At the LDA (VWN) level, Co3RuGe2Si2 (space group Cm, #8) shows a calculated band gap Eg of 0.0 eV.
At the PBE level, SnPtS4 (space group P2/m) (+2% biaxial strain in the (100) plane, other dimensions held) shows a calculated band gap Eg of 0.6 eV.
According to optB88-vdW, K4AgAuP2 (space group Cm) has a calculated band gap Eg of 1.0 eV.
When SnS1.25Se0.75 (alloy, P-3m1) is measured, the optical gap is 1.71 eV (300 K, piezoreflectance). At the HSE06 level, Sn4S5Se3 (space group P3m1) shows a calculated band gap Eg of 1.2 eV.
According to PBEsol, the scandium aluminum nitride Sc5Al2N7 (space group R-3m, #166) has a calculated band gap Eg of 0.2 eV.
According to PBE0@PBE, the magnesium cadmium zinc oxide MgCdZn2O4 (space group P3m1, #156) (+2.25% biaxial strain in the (0001) plane, other dimensions held) has a calculated band gap Eg of 2.2 eV.
At the PBE level, Li2Co3SbO8 (space group R-3m) shows a calculated band gap Eg of 0.9 eV.
At the HSE06 level, Cd2SeTe (space group P4/mmm, #123) (at 1.5 GPa) shows a calculated band gap Eg of 0.0 eV.
At the r2SCAN level, the lithium bismuth sulfide LiBiS2 (space group P4/mmm, #123) (+2.25% biaxial strain in the (001) plane, other dimensions held) (remark: doubtful: the gap is so narrow that the bands may be crossed or inverted) shows a calculated band gap Eg of 0.1 eV.
At the HSE06 level, an ultrathin sheet of CdI2 (cadmium(II) iodide) shows a calculated band gap Eg of 3.5 eV.
According to HSE06@PBE, NbLuP2I2 (space group Pm, #6) has a calculated band gap Eg of 1.8 eV.
According to PBEsol, LaCN (space group C2/m, #12) (remark: doubtful: the cell isn't fully relaxed) has a calculated band gap Eg of 0.0 eV.